Simulation summary

crystal; symmetry; measured; functional; result
rock-salt TmAs; Fm-3m, No. 225; volume 23.28 Å³/atom (diffraction); r²SCAN0; volume 23.3 Å³/atom
Mo3Sb7; Im-3m; -; HSE06; energy of formation -0.05 eV/atom
rock-salt AgBr; Fm-3m, No. 225; bulk modulus 40.6 GPa; PBE0; bulk modulus 39 GPa
211 MAX phase AlTa2C; -; a = 3.075, c = 13.83 Å; PBE0; "lattice constant a 3.079 Å; lattice constant c 13.863 Å"